monoclinic CsAgTiO$_3$ [C2/c, monoclinic] by hybrid DFT (HSE06) → energy of formation -2.05 eV/atom
rhombohedral Rh$_3$In$_2$S$_2$ [R$\bar{3}$m, rhombohedral] by DFT (r2SCAN) → density 8.03 g/cm³, energy above competing phases -42 meV/atom, cohesive energy 4.48 eV/atom, states at Fermi level 0.46 per eV per atom
tetragonal Cu$_2$ZnCl$_4$ [I$\bar{4}$2m, tetragonal] by DD-r²SCANH with spin-orbit coupling → excess of the least direct gap over the band gap by DD-r2SCANH 0.00 eV
monoclinic Li$_2$InAlSe$_4$ [Pc, monoclinic] by r²SCAN+rVV10 → density 4.01 g/cm³, energy above competing phases -1 meV/atom, cohesive energy 3.69 eV/atom
Ba2Cu3O4Cl2 [I4/mmm] by DFT (r2SCAN) → volume 19.4 Å³/atom; vs observed: volume 19.10 Å³/atom (diffraction)
1:2 ordered perovskite barium calcium niobate by DFT (r2SCAN) → density 5.87 g/cm³, energy above competing phases -57 meV/atom, cohesive energy 6.36 eV/atom
monoclinic Cs$_2$Co$_2$O$_5$ [C2/m, monoclinic] by r²SCAN+U → net moment 0.67 μB/atom
orthorhombic NbNiAs [Pnma, orthorhombic] by DFT (PBE) → shear modulus 73 GPa, Young's modulus 194 GPa
orthorhombic NiO(OH) (nickel oxyhydroxide) [Cmc2$_1$, orthorhombic] by DFT (r2SCAN) → volume 8.2 Å³/atom
monoclinic HgB$_2$S$_4$ [P2$_1$/c, monoclinic] by hybrid DFT (HSE06) → calculated least direct gap 3.14 eV
orthorhombic O$_2$N$_2$H$_4$S [Fdd2, orthorhombic] by DFT (PBE) → volume 12.9 Å³/atom
rhombohedral Al$_2$SiCN$_2$ [R3m, rhombohedral] by an optimally tuned hybrid (PBE-based) → calculated excess of the least direct gap over the band gap, by the optimally tuned hybrid 1.23 eV, tuned share of exact exchange at short range 25.1 %
triclinic C$_4$N$_4$S [P$\bar{1}$, triclinic] by r²SCAN+D4 → calculated least direct gap 3.26 eV
orthorhombic MgBeH$_4$ [Cmcm, orthorhombic] by r²SCANh → net moment 0.00 μB/atom
monoclinic LiNiO$_2$ (lithium nickel oxide) [C2, monoclinic], ion: Li, by: vacancy by the learned potential PET-OMat (on structures that it relaxed and DFT didn't) → migration barrier for Li by vacancies, by a learned potential 0.88 eV, migration barrier for Li by vacancies in all three directions, by a learned potential 1.12 eV
monoclinic Na$_2$LiScO$_2$(N$_3$)$_2$ [C2/m, monoclinic] by r²SCANh → calculated band gap 4.55 eV